DFT results

crystal & symmetry & case & functional & remark & result & expt. \\
\hline
Cd$_2$SeTe & R-3m, No. 166 & +1.2% uniaxial strain along [0001] & revPBE+D3(BJ) & - & calculated band gap 0.0 eV & - \\
Co$_2$AgCu$_3$ & Pm, No. 6 & - & PBEsol & - & volume 12 Å³/atom & - \\
Hf$_2$WMoN$_4$ & C2/m, No. 12 & +2.4% uniaxial strain along [010], other dimensions held & PBEsol & - & density of states within about 0.2 eV of the Fermi level 0.262 states/eV per atom; energy relative to the unstrained cell 9.478 meV/atom; uniaxial stress, positive in tension 11.73 GPa & - \\
WSSe & R3m, No. 160 & at 3 GPa & vdW-DF-cx & - & calculated band gap 0.7 eV & WSSe (R3m): optical gap 1.84 eV (film, 1 layer, photoluminescence band centre) \\
Zn$_2$SSe & P3m1, No. 156 & +2% biaxial strain in the (0001) plane & PBE & - & electron effective mass 0.14 m_e & - \\
GaAlN$_2$ & P3m1, No. 156 & -1% biaxial strain in the (0001) plane & PBEsol & - & energy relative to the unstrained cell 3.078 meV/atom; mean in-plane stress, positive in tension -4.585 GPa & - \\
PbSnS$_2$ & - & two-dimensional structure, +1.5% biaxial strain in its plane & WC & doubtful & electron affinity 3.5 eV & - \\
Ru3Co2Ni & P-3m1 & on the lattice of Fe3Co2Ni & optB86b-vdW & - & density of states within about 0.2 eV of the Fermi level 1.351 states/eV per atom; spin polarisation near the Fermi level -29.50 %; largest spin moment on one atom 0.998 μB & - \\
ZrTi$_4$V$_2$N$_7$ & R3m, No. 160 & - & PBEsol & - & density of states within about 0.4 eV of the Fermi level 0.521 states/eV per atom & - \\
Pt$_2$Ni$_3$ & I4/mmm, No. 139 & - & PBE & - & calculated band gap 0.0 eV & - \\
Se & R-3 & - & HSE06 & - & calculated smallest direct gap 2.301 eV & Se (P3221): smallest direct gap 1.95 eV (at an unstated temperature) \\
WSe$_2$ & - & two-dimensional structure & HSE06@PBE & - & ionization potential 5.2 eV & - \\
Ge$_2$SiC & Pmm2, No. 25 & - & PBE & - & lattice constant a 3.209 Å; lattice constant b 3.810 Å; lattice constant c 5.345 Å; density 4.709 g/cm³; mean distance to the nearest neighbour 2.081 Å; shortest distance from Ge to its first shell of neighbours 2.128 Å & - \\
brannerite-type CdV$_2$O$_6$ & - & - & HSEsol & - & calculated smallest direct gap 3.547 eV & - \\
BaSrTi$_2$O$_6$ & Fm-3m, No. 225 & - & CHGNet 0.3.0 (machine-learned potential) & without LO-TO splitting & highest zone-center phonon 763 cm-1 & - \\
2H-AlP & - & +3% uniaxial strain along [1-100], other dimensions held & PBE & - & lowest optical phonon at the zone centre (negative if imaginary) 106.9 cm⁻¹; mean electronic relative permittivity 8.238 & unstrained AlP (cubic, F-43m): electronic permittivity 7.6 \\